Measurements on CrB2 (P6/mmm) find a volume of 7.82 Å³/atom (diffraction). According to r2SCAN meta-GGA, CrB2 (space group R-3m, no. 166) has an average volume per atom of 8 Å3/atom.
According to r2SCAN+rVV10, VMn2S3 (space group Pbcm, no. 57) has an average volume per atom of 16 Å3/atom.